First-principles data

HSE03 gives Cd2 Se1 Te1 in P-4m2 a calculated energy band gap of 1.05 eV.
PW91 predicts that gallium aluminum indium nitride (Ga₃AlIn₂N₆) in P31m (-1.5% uniaxial deformation along [1-100]) has a calculated energy band gap of 1.31 eV.
PBE gives Li₂AuAgZn₂ intermetallic in P-6m2 a calculated energy band gap of 0.00 eV.
HSE06@PBE gives germanium dioxide in C2/c a calculated energy band gap of 5.21 eV. In experiments on GeO2 (rutile, P42/mnm), the band gap is 4.68 eV (10 K, optical absorption).
r2SCAN gives silver gallium telluride in I-42d a calculated energy band gap of 0.75 eV. Experiment gives it a band gap of 1.31 eV (chalcopyrite, 300 K, direct).
revPBE gives Zr2CN in C2/m (-1.6% uniaxial strain along [010]) a calculated energy band gap of 0.00 eV.
PBEsol+D3 gives cubic potassium aluminate a calculated energy band gap of 2.96 eV.
GW (G0W0@PBE) predicts that cadmium zinc telluride (CdZnTe₂) in P-4m2 has a calculated energy band gap of 1.66 eV.
r2SCAN predicts that indium aluminum phosphide (In₃AlP₄) in P-43m has a calculated energy band gap of 1.69 eV. In experiments on In3AlP4 (alloy, P63mc), the band gap is 2.05 eV (nanostructure, 300 K, cathodoluminescence).
r2SCAN gives wurtzite AlN in P63mc (+1.5% biaxial strain in the (0001) plane, other dimensions held) a calculated energy band gap of 4.53 eV. In the lab, unstrained AlN (2H, P63mc) shows a band gap of 6.2 eV (direct).
PBE+D3(BJ) gives a 2D sheet of calcium copper chloride (CaCuCl₄) a calculated energy band gap of 0.00 eV.
WC gives Mg3Zn5O8 in Pm (+2% biaxial strain in the (001) plane) a calculated energy band gap of 1.59 eV.
WC predicts that tin tungsten oxide (SnWO₅) in Pm (at 20 GPa) has a calculated energy band gap of 0.43 eV.
PBEsol gives titanium niobium vanadium nitride (TiNb₄VN₆) in P3m1 a calculated energy band gap of 0.00 eV.
HSE06@PBE gives gallium aluminum antimonide (GaAlSb₂) in R3m (biaxial ε_∥ = -2%, (0001) plane) a calculated energy band gap of 1.09 eV.
HSE06 gives scandium indium nitride (Sc₃In₂N₅) in Immm a calculated energy band gap of 2.30 eV.